ordered In₀.₄Ga₀.₆N (#5) was studied in PBEsol, where its volume per atom equals 12.9 Å^3/atom.
ordered In₀.₂₅Ga₀.₇₅As (#215) (+2.4% biaxial strain in the (001) plane) was studied in r2SCAN (remark: doubtful: it includes the strain energy of another functional's geometry), where its energy difference ΔE with respect to the unstrained lattice equals 6.224 meV per atom.
ordered In₀.₅Ga₀.₅S₀.₅Se₀.₅ (#6) (+1.5% uniaxial strain along [100]) was studied in PBE+D3(BJ), where its longest Se–X distance (X = first-shell neighbor) equals 2.629 Å and its average Poisson strain equals -0.379 %.
Na₂Cd₃Te₄ (#215) was studied in rSCAN, where its theoretical min. direct gap equals 1.305 eV.
Within RPBE, a two-dimensional crystal of stannous telluride (SnTe) (+1.5% uniaxial strain in its plane, at right angles to a shortest lattice vector, other dimensions held) (remark: doubtful: the k-points may have missed a band edge, or a crossing of bands) is found to have a theoretical Eg of 0.65 eV.
D022 hafnium trialuminide was studied in r²SCAN+rVV10, where its density of states N(E) averaged over approximately EF ± 0.2 eV equals 0.295 states/eV per atom and its Fermi velocity averaged over the Fermi surface equals 6.946 10⁵ m/s.
Zr2HfN3 (Immm) was studied in SevenNet-l3i5 (machine-learned potential), where its lowest Γ-point phonon frequency excluding acoustic modes (imaginary reported as negative) equals 121.0 cm⁻¹.
Ag₅CrSi₂O₈ (#5) was studied in r2SCAN, where its magnetic moment equals 0.19 Bohr magnetons per atom.
CsCdN₃O₆ (#146) was studied in GW (G0W0@PBE), where its theoretical Eg equals 5.07 eV.
A two-dimensional crystal of ordered Sn₀.₅Ge₀.₅Te (+4% biaxial strain in its plane) was studied in PBEsol (remark: doubtful), where its CBM depth below vacuum equals 3.48 eV.
Within LDA, OsCoSb₄ (#10) (+2% biaxial strain in the (001) plane) is found to have a longest Sb–X distance (X = first-shell neighbor) of 2.938 Å and a relative change in the (001) interplanar spacing of -0.849 %.
Within LDA, alpha-wolfram is found to have a volume per atom of 15.5 Å^3/atom. When it is measured, the volume is 15.85 Å³/atom (298 K, diffraction).
Within LAK, calcite CaCO3 (R-3c) (+0.75% shear strain between [1-100] and [0001]) (remark: doubtful) is found to have an electron effective mass m* of 1.62 mₑ.
Within PBEsol, K₅SnAs₃ (#14) (+0.5% biaxial strain in the (001) plane) is found to have a hole eff. mass (directional harmonic avg.) of 0.383 mₑ.
ordered GeZr₀.₅Hf₀.₅O₃ (#25) was studied in r2SCAN, where its volume per atom equals 13.8 Å^3/atom.
Within EAM (force field), FeCo₂Ni (#123) is found to have a volume per atom of 11.2 Å^3/atom.
ZnAl (#227) was studied in SCAN (remark: doubtful: it includes the strain energy of another functional's geometry), where its E_f equals 0.13 eV per atom.
Within PET-OMat-S (machine-learned potential), NbWO5 (I4mm) is found to have a volume per atom of 19.3 Å^3/atom.
Li₂Mn₃GaO₈ (#166) (+2.25% shear strain between [11-20] and [0001]) was studied in r2SCAN, where its avg. NN distance rNN equals 1.919 Å, its minimum first-shell coordination distance d_min of O equals 1.909 Å and its longest O–X distance (X = first-shell neighbor) equals 2.004 Å.
Within PBE, Ge2Sc2S2Te3 (Cm) (remark: doubtful) is found to have a hole eff. mass (directional harmonic avg.) of 0.398 mₑ.
Within PBE+D3(BJ), MgZn2O3 (C2/m) (C2/m order with 44% unlike pairs) (remark: doubtful: it includes the strain energy of another functional's geometry) is found to have an energy relative to the C2/m ordering with 50% unlike pairs of 0.985 meV per atom.
CaMgFeH₆ (#216) was studied in PBE (remark: doubtful), where its hole eff. mass (directional harmonic avg.) equals 7.468 mₑ.
Within PBE, PbAl2HfO6 (P4/mmm) is found to have a theoretical min. direct gap of 3.063 eV.
CuBiO2 (Immm) (-1.5% biaxial strain in the (010) plane) was studied in LAK, where its electron effective mass m* equals 0.41 mₑ.
magnesium tin nitride (MgSnN₂) (#156) (-1.6% biaxial strain in the (11-20) plane) was studied in PBE, where its theoretical Eg equals 0.00 eV. Experimentally, unstrained MgSnN2 (alloy, Fm-3m) has a band gap of 2.3 eV.
ordered Zn₀.₂₅Cd₀.₇₅Se (#215) was studied in PBE, where its theoretical min. direct gap equals 0.602 eV.
Within r2SCAN, rh-diindium trioxide (+1.5% shear strain between [1-100] and [0001]) is found to have an energy difference ΔE with respect to the unstrained lattice of 0.593 meV per atom and a tangential stress of 0.988 GPa.
Within CHGNet 0.3.0+D3(BJ) (machine-learned potential), Pb2ZrSnO6 (R3m) (-0.75% uniaxial strain along [0001]) is found to have an energy difference ΔE with respect to the unstrained lattice of 0.238 meV per atom and a longitudinal stress in uniaxial tension (+) or compression (−) of -0.719 GPa.
TmPrMn₇P₄ (#31) was studied in PBE, where its lattice parameter along the a axis equals 3.675 Å, its b-axis lattice constant equals 9.483 Å and its lattice constant c equals 10.68 Å.
Sr₂FeOsO₆ (#139) was studied in r2SCAN, where its degree of spin polarisation around EF equals 25.95 %.
CdZn₂Te₃ (#156) (-1% uniaxial strain along [1-100]) was studied in PBE, where its lowest Γ-point phonon frequency excluding acoustic modes (imaginary reported as negative) equals 30.79 cm⁻¹.
Within PBE, beryllium (Be) (#194) is found to have a D_calc of 1.890 g/cm3, an avg. NN distance rNN of 2.209 Å, a lattice parameter along the a axis of 2.267 Å, a lattice constant c of 3.559 Å and an average of the 12 shortest interatomic distances from the Be site of 2.238 Å. Measurements on it find a density of 1.84 g/cm³ (fibre) and a = 2.29, c = 3.58 Å (hexagonal).